First-principles data

hexagonal NZr (P6̄2m, #189), lattice parameters set to ZrO values
functional: DFT (r2SCAN)
ρλ along the c-axis: 10.12 10⁻¹⁶ Ω m²

tetragonal LuNi₂Si₂ (I4/mmm, #139), [100] axis strained by +2%, remaining dimensions unchanged
functional: hybrid DFT (HSE06)
calculated bandgap: 0.00 eV

orthorhombic AlMoW (Cmcm, #63)
functional: hybrid DFT (HSE06)
mean atomic volume: 15.3 Å³ per atom

CdHg2ZnTe4 (Amm2)
functional: DFT (r2SCAN)
unit cell dimension a: 4.559 angstrom
lattice constant b: 9.140 angstrom
cell parameter along the c axis: 12.90 angstrom
density: 6.731 g/cm^3
nearest-neighbor distance averaged over all atoms: 2.748 angstrom
average bond length from Te to its 4 closest atoms: 2.796 angstrom

CdHg2Zn3S6 (P3m1)
functional: DFT (r2SCAN)
CBM effective mass: 0.13 m₀

triclinic Ga₂MgSe₃Te (P1, #1), [010] axis strained by +1.5%, remaining dimensions unchanged
functional: vdW-DF2
calculated bandgap: 0.97 eV

tetragonal Ag₂GeHgTe₄ (I4̄, #82)
functional: DFT (r2SCAN)
remark: without LO-TO splitting
highest optical phonon frequency at Γ: 208 cm-1

theta-Al₂O₃, -1% (001) biaxial strain
functional: PET-MAD-S 1.6 (machine-learned potential)
E_strain: 2.402 meV atom⁻¹
mean biaxial stress (tension positive): -4.210 GPa

orthorhombic IrNiPt₂Ta₂Zn₂ (C222, #21)
functional: hybrid DFT (HSE06)
mean atomic volume: 14.6 Å³ per atom

orthorhombic CsScTe₂ (Ama2, #40)
functional: DFT-PBEsol
bulk elastic modulus: 7 GPa

rhombohedral Co₃FeMnSc (R3m, #160)
functional: r2SCAN+rVV10
DOS within ~0.4 eV of EF: 0.650 states/eV per atom
spin polarization ratio near the Fermi energy: -58.27 %
maximum spin magnetic moment on a single atom: 3.826 Bohr magnetons
energy relative to the composition-weighted average of ScMnFe₄ and ScMnCo₄ in their F4̄3m forms: -53.29 meV atom⁻¹

tetragonal GeRu₂SiY (I4mm, #107), +3% (001) biaxial strain, out-of-plane dimension fixed
functional: DFT-PBEsol
E_strain: 32.53 meV atom⁻¹
mean biaxial stress (tension positive): 9.860 GPa

tetragonal Al₂Co₃V (P4/mmm, #123)
functional: hybrid DFT (HSE06)
remark: doubtful: the cell isn't fully relaxed
DOS within ~0.4 eV of EF: 0.353 states/eV per atom
spin polarization ratio near the Fermi energy: 36.69 %
maximum spin magnetic moment on a single atom: 1.514 Bohr magnetons

orthorhombic InLa (Cmcm, #63)
functional: LAK
calculated bandgap: 0.00 eV

rhombohedral AlC₂CsS₆ (R3̄, #148)
functional: DFT-PBEsol
remark: doubtful
CBM effective mass: 0.70 m₀

tetragonal BCu₂NiSc (P4/mmm, #123)
functional: DFT-PBEsol
DOS within ~0.2 eV of EF: 0.518 states/eV per atom
G_VRH: 47.34 GPa
Hill Young's modulus EH: 128.9 GPa
c11: 324.4 GPa
c12: 63.41 GPa
c13: 74.61 GPa

tetragonal SScTi (P4/nmm, #129)
functional: SOGGA11
mean atomic volume: 18.4 Å³ per atom

tetragonal ordered Ta₁.₇₅Nb₀.₂₅Pt (I4mm, #107)
functional: PET-OMat-S (machine-learned potential)
mean atomic volume: 17.4 Å³ per atom

cubic RhSn₂ (Fm3̄m, #225)
functional: N12
lowest zone-center optical phonon frequency (negative if imaginary): 146.4 cm-1

Ba2ScTaO6 (P4/mmm)
functional: DFT-PBEsol
E_f: -3.31 eV per atom

tetragonal AgCa₂O₄Sc (P4/mmm, #123)
functional: hybrid DFT (HSE06)
E_f: -2.48 eV per atom

Ta2Pb (Cmcm)
functional: DFT (r2SCAN)
mean atomic volume: 19.6 Å³ per atom

Zr2TeS (Pmc21)
functional: DFT (r2SCAN)
E_f: -1.28 eV per atom

tetragonal AuInPd₂ (P4/mmm, #123)
functional: HISS
bulk elastic modulus: 149 GPa

tetragonal NiPd₂Ta (P4/mmm, #123)
functional: PET-OMat-S (machine-learned potential)
bulk elastic modulus: 200 GPa

hcp Cd
functional: HSE12s
calculated bandgap: 0.00 eV
experimental value: band gap 0 eV (a metal, no gap)

monoclinic Cd₂S₃TeZn₂ (Cm, #8)
functional: DFT-PBEsol
CBM effective mass: 0.10 m₀

cubic CoGeSn (F4̄3m, #216)
functional: hybrid DFT (HSE06)
remark: doubtful: it includes the strain energy of another functional's geometry
E_f: 0.14 eV per atom

tetragonal AuIrSr₄ (P4/mmm, #123)
functional: BLYP
DOS within ~0.4 eV of EF: 0.402 states/eV per atom

orthorhombic ordered WSi₀.₅Ge₁.₅ (Amm2, #38)
functional: hybrid DFT (HSE06)
θD from the mean sound velocity: 526.9 K

trigonal CdHgSe₄Zn₂ (P3m1, #156), +4.5% [112̄0]/[11̄00] shear strain
functional: DFT (r2SCAN)
E_strain: 2.977 meV atom⁻¹
shear stress σs: 0.818 GPa

monoclinic AsGa₂S₃Sc (Cm, #8)
functional: hybrid DFT (HSE06)
calculated bandgap: 1.82 eV